DFT results

Au2AgSn [P-6m2]; r2SCAN; E_f: 0.00 eV per atom
PbF2 [Fm-3m]; optB88-vdW; Poisson's ratio νH in the Hill approximation: 0.346; longitudinal sound speed in the polycrystalline material: 3.844 km/s; shear sound speed (polycrystalline): 1.864 km/s; Debye characteristic temperature from elastic data: 238.4 K; vs experiment: Poisson's ratio 0.333 (fluorite, 300 K, Hill average of single-crystal elastic constants, ultrasonic pulse), longitudinal speed of sound 3.407 km/s (fluorite, single crystal, 298 K, Hill average of single-crystal constants, resonance), transverse speed of sound 1.7 km/s (fluorite, single crystal, 298 K, Hill average of single-crystal constants, resonance), Debye temperature 225 K (cubic, single crystal)
fluorite-type PtGa2 [No. 225], in the AuGa2 lattice; PBEsol (remark: doubtful); room-temperature resistivity: 16.2 μΩ cm; vs experiment: unstrained PtGa2 (Fm-3m): resistivity 19.05 μΩ cm (single crystal, 293 K, four-probe)
graphite (carbon) [No. 194]; optB88-vdW; average volume per atom: 8.8 Å³ per atom; vs experiment: volume 8.82 Å³/atom (diffraction)
zinc-blende beryllium selenide [No. 216], external pressure of 12 GPa; r2SCAN; average volume per atom: 15.3 Å³ per atom
HfSiC2 [No. 115]; LAK (remark: doubtful: the gap is so narrow that the bands may be inverted); electron band mass: 0.40 m₀
NaHF2 [R-3m], at 4 GPa; LDA; average volume per atom: 10.1 Å³ per atom; vs experiment: NaHF2 (R-3m) at ambient pressure: volume 11.98 Å³/atom (diffraction)
NaAs3 [No. 166]; WC; average volume per atom: 33.3 Å³ per atom
Y3MgTl2 [P-3m1]; LDA; N(E) within ~0.4 eV of EF: 0.650 states/eV per atom; GH: 30.75 GPa; E_Hill: 79.81 GPa; maximum phonon frequency at Γ (simulation cell): 243.7 cm-1; alloy formation enthalpy from the Pm-3m parent compounds YTl and YMg: -57.79 meV/atom; Poisson's ratio νH in the Hill approximation: 0.298
PdAuSnSb [No. 156]; PBEsol; ⟨ρλ⟩ (orientational average): 11.51 10⁻¹⁶ Ω m²; basal-plane ρλ: 10.18 10⁻¹⁶ Ω m²; bulk resistivity × MFP, c direction: 15.58 10⁻¹⁶ Ω m²; Poisson's ratio νH in the Hill approximation: 0.370; longitudinal sound speed in the polycrystalline material: 3.711 km/s; shear sound speed (polycrystalline): 1.684 km/s
InAl2N3 [P3m1]; PET-OMAD-S (machine-learned potential); bulk modulus K: 170 GPa
Sr3CaZn2N4 [Amm2]; PBEsol; calculated density: 4.528 g cm⁻³; mean nearest-neighbor separation: 2.084 Å; lattice parameter along the a axis: 5.328 Å; unit cell dimension b: 5.335 Å; unit-cell parameter c: 12.64 Å; mean interatomic distance between calcium and its 5 nearest neighbouring atoms: 2.616 Å
KAgBr2 [P4/mmm]; r2SCAN (remark: doubtful: it includes the strain energy of another functional's geometry); alloy formation enthalpy from the Fm-3m parent compounds AgBr and KBr: 89.41 meV/atom
GaAl2As2Sb [No. 119]; PBEsol (remark: without LO-TO splitting); top zone-centre optical mode: 365 cm-1
VGa2 [P6/mmm]; PBE; N(E) within ~0.2 eV of EF: 0.767 states/eV per atom; mean magnitude of the group velocity on the Fermi surface: 2.594 10⁵ m/s
titanium orthosilicate [No. 119], [110] axis strained uniaxially by -1.2%; PBEsol; lattice parameter along the a axis: 3.583 Å; unit-cell parameter c: 9.372 Å; calculated density: 3.864 g cm⁻³; mean nearest-neighbor separation: 1.798 Å; minimum first-shell distance around Ti: 1.886 Å; first-shell Ti bond distance (max.): 2.029 Å
TiSiC2 [R3m]; SevenNet-0 (machine-learned potential) (remark: doubtful: it relaxed to a cell whose proportions differ from the given one's by over 8%); minimum optical phonon frequency ω_min at the Γ point (imaginary modes negative): 43.60 cm-1
rock-salt magnesia, (110) biaxial strain, ε = -1%; PBEsol; minimum optical phonon frequency ω_min at the Γ point (imaginary modes negative): 398.1 cm-1
rock-salt NbC [Fm-3m], +2% biaxial strain in the (001) plane; r2SCAN; basal-plane ρλ: 7.341 10⁻¹⁶ Ω m²; bulk resistivity × MFP, c direction: 7.168 10⁻¹⁶ Ω m²; E_strained − E_unstrained: 19.88 meV/atom; direction-averaged in-plane stress σip (positive for tension): 13.50 GPa
InAlP2 [P3m1], on the lattice of GaAlP2; LDA; orientationally averaged effective hole mass (harmonic average): 0.351 m₀
rock-salt strontium telluride, (001) biaxial strain, ε = +1.6%; GW (G₀W₀@PBE); theoretical band-gap energy: 2.86 eV; vs experiment: unstrained SrTe (Fm-3m): smallest direct gap 3.6 eV (optical spectroscopy)
CsCl-type RuSi [Pm-3m]; PBEsol; N(E) within ~0.2 eV of EF: 0.112 states/eV per atom; GH: 124.2 GPa; E_Hill: 324.6 GPa; elastic stiffness constant C11: 546.7 GPa; elastic stiffness constant C12: 146.0 GPa; elastic stiffness constant C44: 89.31 GPa
cadmoselite (cadmium selenide), (0001) biaxial strain, ε = -1%; PBEsol; orientationally averaged effective hole mass (harmonic average): 0.152 m₀; E_strained − E_unstrained: 1.574 meV/atom; direction-averaged in-plane stress σip (positive for tension): -0.844 GPa; vs experiment: unstrained CdSe (P63mc): hole mass 0.6 m_e (density-of-states)
HfPdSi [No. 216]; PBEsol; E_f: -0.79 eV per atom